Calculated properties

B4PAsSb2 (space group Pmm2, orthorhombic)
functional: HSE12
computed largest eigenvalue gap in the neighborhood of the Fermi level: 1.210 eV
computed E_gap (HOMO-LUMO): 1.210 eV

monazite-type CaSeO4, neutral Vac_{O} center (site 1 of 4), 24 atoms/cell
functional: DFT-r2SCAN
computed largest eigenvalue gap in the neighborhood of the Fermi level: 3.926 eV
computed E_gap (HOMO-LUMO): 3.926 eV

Mg2CdZn2Se5 (space group P1, triclinic)
functional: DFT-r2SCAN
computed largest eigenvalue gap in the neighborhood of the Fermi level: 1.706 eV
computed E_gap (HOMO-LUMO): 1.706 eV

BaPbHgO2Br2 (space group Cm, monoclinic)
functional: DD-r²SCANH
computed largest eigenvalue gap in the neighborhood of the Fermi level: 4.771 eV
computed E_gap (HOMO-LUMO): 4.771 eV

Ge2Si (space group Pmm2)
functional: MS-PBEl
computed largest eigenvalue gap in the neighborhood of the Fermi level: 0.622 eV
computed E_gap (HOMO-LUMO): 0.622 eV

Mg3Cd3Se4Te2 (space group P3m1, trigonal), As_{Te} center (next to 4 Cd), substitution level 1/8
functional: DD-r²SCANH
remark: doubtful
computed largest eigenvalue gap in the neighborhood of the Fermi level: 1.340 eV
total spin moment ms of the cell: 0.000 μB
largest single-site spin moment (m_max): 0.000 μB

CsMg3CdAs3 (space group Pmm2, orthorhombic)
functional: DFT-HSE06
computed largest eigenvalue gap in the neighborhood of the Fermi level: 1.724 eV
computed E_gap (HOMO-LUMO): 1.724 eV

InAl5P2As4 (space group Pm, monoclinic), neutral O_{i} center, 24 atoms/cell
functional: DFT-HSE06
computed largest eigenvalue gap in the neighborhood of the Fermi level: 1.918 eV
computed E_gap (HOMO-LUMO): 1.918 eV

SnSi7Ge8 (space group P-42m)
functional: DFT-HSE06
computed largest eigenvalue gap in the neighborhood of the Fermi level: 1.038 eV
computed E_gap (HOMO-LUMO): 1.038 eV

Mg2PN3 (space group Cmc21), As substituting for N (next to 2 P), 1 in 18
functional: DD-RSH-CAM
computed largest eigenvalue gap in the neighborhood of the Fermi level: 4.670 eV
computed E_gap (HOMO-LUMO): 4.670 eV
expt.: undoped Mg2PN3 (Cmc21): band gap 5.3 eV (powder, N K-edge X-ray emission and absorption spectroscopy)

Rb2CdSe2O6 (space group R-3m, rhombohedral), Sb_{Se} center, substitution level 1/6
functional: DFT-HSE06
computed largest eigenvalue gap in the neighborhood of the Fermi level: 2.824 eV
computed E_gap (HOMO-LUMO): 1.976 eV
total spin moment ms of the cell: 1 μB
largest single-site spin moment (m_max): 0.177 μB
expt.: undoped Rb2CdSe2O6 (R-3m): band gap 4.75 eV (powder, UV-vis diffuse reflectance)

Fr2TlTaO4 (space group Imm2)
functional: DFT (LDA)
computed largest eigenvalue gap in the neighborhood of the Fermi level: 3.533 eV
computed E_gap (HOMO-LUMO): 3.533 eV

Cs2Li2HfSe4 (space group C222)
functional: DFT-PBEsol
computed largest eigenvalue gap in the neighborhood of the Fermi level: 2.500 eV
computed E_gap (HOMO-LUMO): 2.500 eV

Ga5BAs6 (space group P1, triclinic)
functional: r²SCAN50
computed largest eigenvalue gap in the neighborhood of the Fermi level: 3.225 eV
computed E_gap (HOMO-LUMO): 3.225 eV

Al7As3Sb4 (space group R3m, rhombohedral), neutral Sb_{As} center (site 3 of 3), 42 atoms/cell
functional: DFT-HSE06
computed largest eigenvalue gap in the neighborhood of the Fermi level: 1.223 eV
computed E_gap (HOMO-LUMO): 1.223 eV

GaS (space group R-3m, rhombohedral), Ge_{S} center, substitution level 1/14
functional: DD-r²SCANH
remark: doubtful
computed largest eigenvalue gap in the neighborhood of the Fermi level: 1.389 eV
expt.: GaS (3-layer polytype, R-3m): band gap 2.55 eV (film, room-temperature photoluminescence)

Cs2Li3GaO4 (space group Ibam, orthorhombic), Ni_{Li} center (site 2 of 2), substitution level 1/12
functional: DFT-HSE06
computed largest eigenvalue gap in the neighborhood of the Fermi level: 2.708 eV
computed E_gap (HOMO-LUMO): 2.708 eV
total spin moment ms of the cell: 1 μB
largest single-site spin moment (m_max): 0.948 μB

LiInSe2 (space group I41/amd, tetragonal)
functional: DFT-HSE06
computed largest eigenvalue gap in the neighborhood of the Fermi level: 1.150 eV
computed E_gap (HOMO-LUMO): 1.150 eV
expt.: LiInSe2 (Pna21): band gap 2.85 eV

PbCd2ZnSe4 (space group Cm, monoclinic)
functional: HISS
computed largest eigenvalue gap in the neighborhood of the Fermi level: 1.204 eV
computed E_gap (HOMO-LUMO): 1.204 eV

LiSnBr3 (space group R3c, rhombohedral), Al_{Sn} center, substitution level 1/8
functional: HSE06+SOC
computed largest eigenvalue gap in the neighborhood of the Fermi level: 2.056 eV
computed E_gap (HOMO-LUMO): 2.056 eV
total spin moment ms of the cell: 0.998 μB
largest single-site spin moment (m_max): 0.267 μB
maximum absolute site-resolved orbital moment m_orb: 0.002 μB

GeSi7 (space group P2/c, monoclinic), C_{Ge} center, substitution level 1/4
functional: DFT-HSE06
computed largest eigenvalue gap in the neighborhood of the Fermi level: 1.089 eV
computed E_gap (HOMO-LUMO): 1.089 eV

In2AlP2As (space group Cm, monoclinic), neutral O_{i} center, 36 atoms/cell
functional: GW (G0W0@PBE)
computed largest eigenvalue gap in the neighborhood of the Fermi level: 1.506 eV
computed E_gap (HOMO-LUMO): 1.506 eV

MgCd7Te8 (space group Fmm2, orthorhombic), neutral Vac_{Te} center (site 1 of 4), 32 atoms/cell
functional: r²SCAN+rVV10
computed largest eigenvalue gap in the neighborhood of the Fermi level: 1.699 eV
computed E_gap (HOMO-LUMO): 1.699 eV

K2HgGeSe4 (space group I-42m, tetragonal), S_{Se} center, substitution level 1/16
functional: TASK
computed largest eigenvalue gap in the neighborhood of the Fermi level: 2.369 eV
computed E_gap (HOMO-LUMO): 2.369 eV